Simulation summary

Compound, Space group, System, Method, Theoretical smallest valence-to-conduction band gap at the same k-point [eV], observed
tetragonal B2NP, No. 115, -, PBE, 0.478, -
TaO2H, P4/mmm, -, HSE06@PBE, 2.792, -
CsLuCl4, P42/nmc, -, PBEsol, 4.896, -
orthorhombic Hf2ZrTiO8, No. 65, -1.2% biaxial strain in the (010) plane, r²SCAN+rVV10, 3.165, -
layered Li2MnO3, C2/m, -, WC, 1.854, "optical gap 2.03 eV (roughly, at an unstated temperature, from the optical absorption edge)"
rhombohedral Cd7S4Se3, No. 160, -, PBEsol, 0.553, -
rhombohedral Li3AlH6 (lithium aluminum hexahydride), No. 148, -, PBE, 3.919, -
InP (indium phosphide), -, -, GW (G₀W₀@PBEsol), 0.868, "band gap 1.34 eV (zinc blende, 300 K)"
tetragonal Li2PdH4, No. 139, -, HSE06@PBE, 3.313, -
monoclinic sodium hydroxide, -, -1% biaxial strain in the (001) plane, HSE06, 4.895, -
orthorhombic Al4PSb3, No. 25, +2% biaxial strain in the (001) plane, HSE06@PBE, 1.234, -
monoclinic LiScAs2O7, No. 5, -, WC, 3.552, -
monoclinic YScGaN3, No. 8, -1% biaxial strain in the (001) plane, PBEsol, 0.790, -
InGaAs2, P3m1, on the lattice of InGaP2, HSE06, 0.965, "Ga0.5In0.5As (alloy, F-43m): band gap 0.72 eV (polycrystal, 300 K, direct, n = 5e16 to 2.5e18 cm-3, photoconductivity)"
rhombohedral Li2TiTeO6, No. 146, -, HSE06, 4.397, Li2TiTeO6 (Pnn2): band gap 3.67 eV
tetragonal Ca2PbSnF8, No. 99, -, HSE06@PBE, 4.191, -
trigonal Cd8SSe4Te3, No. 156, -, r²SCAN0, 1.700, -
tetragonal CsRbClI, No. 99, "-3.6% biaxial strain in the (001) plane, other dimensions held", PBE0@PBE, 6.022, -
Cd3Zn3S5Se, Cm, -, HSE06@PBE, 2.308, -
GaAs (gallium arsenide), -, -3% biaxial strain in the (001) plane, PBE0@PBE, 1.594, "unstrained GaAs (ZnS type, F-43m): band gap 1.35 eV (298 K)"
monoclinic HfTiCl8, No. 3, "+3% uniaxial strain along [001], other dimensions held", optB88-vdW, 2.315, -
trigonal GaAl2As3, No. 156, -, PBEsol, 1.057, -
TaSbO5, Pmma, at 8 GPa, HSE06@PBE, 2.698, -
orthorhombic lanthanum dititanate, No. 36, +2% biaxial strain in the (001) plane, PBEsol, 2.633, unstrained La2Ti2O7 (P21): optical gap 4.0 eV
orthorhombic GaScAl2O6, No. 44, -, HSE06, 4.466, -
orthorhombic SnGe2SiO8, No. 71, -, AM05, 1.647, -
O3-NaCoO2, R-3m, +3% uniaxial strain along [1-100], GW (G₀W₀@PBEsol), 1.663, -
rhombohedral AgPO3 (silver metaphosphate), No. 160, -, r²SCAN0, 4.236, -
monoclinic InAl2PAs2, No. 8, -, r2SCAN, 1.680, -
trigonal Al2AsSb, No. 156, -, PBE, 0.549, -
monoclinic Pb2ZrSnSe6, No. 8, +0.75% shear strain between [100] and [010], PBEsol, 0.807, -
trigonal PbSbAsO6, No. 149, -, HSE06, 3.646, -